B3 magnesium telluride by NEVPT2 -> Co²⁺ ⁴A_2 → ⁴T_1(F) transition energy 0.65 eV, Co²⁺ ⁴A_2 → ⁴T_1(P) transition energy 2.25 eV
Ti5Sn2C3 (#166) by r²SCAN+rVV10 -> mean atomic volume 13.8 Å3/atom
Cd4Te2SeS (#121) by HSE06 -> theoretical lowest direct bandgap 1.38 eV, theoretical energy gap including spin-orbit interaction 1.14 eV
HfTi3N(2 2 -1) slab (#12) by r2SCAN -> vacuum work function 3.95 eV
DyCu4Al8 (#139) by revTPSS (remark: 4f moments left out) -> total magnetic moment per atom 0.00 Bohr magnetons per atom
MnAl5(10-14) slab (#167) by r2SCAN -> vacuum work function 4.19 eV
GaSn2Bi (R3m), (02-21) surface by r²SCAN+rVV10 -> surface energy σ 0.69 J m-2
Ni2Te (P4/nmm) by r²SCAN+rVV10 -> modulus of rigidity 42 GPa, Young's modulus (Y) 114 GPa
MnPt2Al4 (#166) by r²SCAN+rVV10 -> elongation of the Wulff polyhedron 1.01, flatness of the Wulff construction 1, largest {hkl} Wulff area fraction 42 %, average surface energy of the equilibrium crystal shape 1.672 J m-2, formation energy of a 5 nm nanoparticle -0.658 eV atom⁻¹, sphericity of the Wulff shape 0.93
Dy2Ir2Sn (C2/c) by r2SCAN -> mean atomic volume 21.3 Å3/atom
sodium orthoniobate (#12) by r²SCAN+rVV10 -> compression modulus 79 GPa
thallium gallium telluride(1 1 0) slab (#140) by r²SCAN+rVV10 (remark: may be polar) -> surface energy σ 0.60 J m-2
MgGa2SiN4 (#121) by r²SCAN+U, scaled to measurement -> Mn²⁺ emission energy (r2SCAN+U) 1.99 eV
ZnFeGe2O6 (#15) by r²SCAN+U -> maximum local moment m_max 3.48 Bohr magnetons, volume magnetization μ0M 0.00 T, min(E_non-FM) − EFM -2 meV per magnetic atom
pyroxene CaCoGe2O6 by r2SCAN -> modulus of rigidity 50 GPa, Young's modulus (Y) 131 GPa
Y11OsF36 (P1) by r2SCAN -> total magnetic moment per atom 0.00 Bohr magnetons per atom
AgCuCdSiTe4 (#82), point defect Rh_Si by the study of a defect (r²SCAN+rVV10, against HSE06's band edges) -> ΔEf of the defect at midgap under optimal growth conditions for its formation 2.09 eV
SmFe2Co2B (#35), double counting: fixed, kelvin: 600 by r²SCAN+DMFT at 600 K with a fixed double counting, paramagnetic (remark: 4f levels left out; 4f moments left out) -> DMFT gap in the paramagnetic phase 0.0 eV, max. long-lived local moment mz (DMFT, PM phase) 2.00 Bohr magnetons, largest instantaneous local magnetic moment along one axis from DMFT 2.45 Bohr magnetons
Hf8C4N (#166), point defect B_i by r2SCAN -> single-atom boron binding energy in the host 1.63 eV, V(host + one B atom) − V(host) 8.5 Å³, change in total magnetic moment of the cell on adding one B atom 0.00 Bohr magnetons
Ba3Sn5 (Cmcm) by PBEsol -> mean atomic volume 33.6 Å3/atom [observed: volume 34.51 Å³/atom (diffraction)]
Mo3PdPtN(1 0 0) slab (#198) by r2SCAN -> surface energy σ 2.72 J m-2
indium niobate (#13) by HSE06 -> theoretical band gap 4.81 eV
silver indium telluride (#115) by r²SCAN+rVV10 -> ΔHf -0.32 eV atom⁻¹ [observed: AgInTe2 (I-42d): formation enthalpy -123 kJ/mol]
RhSbAs (P21/c) by r2SCAN -> lowest energy change on exchanging the positions of two dissimilar atoms 0.38 eV